According to r2SCAN+rVV10, FeP3N6 (P-62c) has an average volume per atom of 12 Å³/atom.
At the r2SCAN level, Fe8Ti3Hf2Sb3 (Pm-3m) shows an average volume per atom of 14 Å³/atom.
At the PBEsol level, Ba2Ti5O9 (P4/mmm) shows an average volume per atom of 12 Å³/atom.
According to r2SCAN, IrMo (P4/mmm) (no spin) has an average volume per atom of 15 Å³/atom. When IrMo (Pmma) is measured, the volume is 14.64 Å³/atom (diffraction).
At the r2SCAN+rVV10 level, GeIrF8 (C2) shows an average volume per atom of 12 Å³/atom.
At the r2SCAN level, BiRh2O6 (Pnnm) shows an average volume per atom of 12 Å³/atom.
According to HSE06, KFeO2 (R3) has an average volume per atom of 19 Å³/atom. As measured, KFeO2 (Pbca) has a volume of 15.55 Å³/atom (diffraction).
At the r2SCAN+U level, Ba2NiPdO5 (P-1) shows an average volume per atom of 15 Å³/atom.
According to r2SCAN, Sn3Ga2Sr (Pmn2_1) has an average volume per atom of 28 Å³/atom.
According to r2SCAN+rVV10, SmK3Sb2 (P-3m1) (no spin) has an average volume per atom of 33 Å³/atom.
At the r2SCAN+rVV10 level, Ag5SbPON (P2_1) shows an average volume per atom of 17 Å³/atom.
According to LDA, Bi9Lu5Ba12O42 (C2/m) has an average volume per atom of 15 Å³/atom.
According to r2SCAN+U, GaNiO3 (R3) has an average volume per atom of 9 Å³/atom.
According to r2SCAN+rVV10, MgPtTe (F-43m) has an average volume per atom of 21 Å³/atom.
At the HSEsol level, LiGaGeSe4 (I-4) shows an average volume per atom of 25 Å³/atom.
According to r2SCAN+rVV10, ZnAg2Sb (P2/m) has an average volume per atom of 19 Å³/atom.
At the r2SCAN level, NiPd3Cu4 (Im-3m) shows an average volume per atom of 13 Å³/atom.
At the r2SCAN+rVV10 level, SiTeSe (P4_2/nmc) shows an average volume per atom of 29 Å³/atom.
According to r2SCAN, Sn2AlCu (I4/mmm) has an average volume per atom of 21 Å³/atom.
At the HSE06+D3 level, Cr2MgTe4 (Fd-3m) shows an average volume per atom of 26 Å³/atom.
According to r2SCAN, Hf2Nb2Mn6GaAl (R3m) has an average volume per atom of 16 Å³/atom.
At the r2SCAN level, Pa2GeS (P6_3/mmc) shows an average volume per atom of 23 Å³/atom.
At the r2SCAN level, CaIn2TiO6 (R3) shows an average volume per atom of 12 Å³/atom.
At the r2SCAN+rVV10 level, GaInSe (P3m1) shows an average volume per atom of 24 Å³/atom.
At the r2SCAN level, Fe2Ta3Si (C2/m) shows an average volume per atom of 14 Å³/atom.
At the r2SCAN+U level, InNiBaO4 (Pnma) shows an average volume per atom of 14 Å³/atom.
At the r2SCAN level, Sc6MnNi (P21/m) shows an average volume per atom of 21 Å³/atom.
At the r2SCAN level, Ti5W3In2 (Pmmm) shows an average volume per atom of 17 Å³/atom.
At the r2SCAN+rVV10 level, ordered GaSb0.5As0.5 (Pna2_1) shows an average volume per atom of 25 Å³/atom.
At the r2SCAN+rVV10 level, Sc3TiMnP5 (R3m) shows an average volume per atom of 17 Å³/atom.
According to r2SCAN+D4, Bi2Se3 (R-3c) has an average volume per atom of 31 Å³/atom. In the lab, Bi2Se3 (R-3m) shows a volume of 28.38 Å³/atom (diffraction).
According to r2SCAN+rVV10, CrGa2ScSe6 (R-3m) has an average volume per atom of 23 Å³/atom.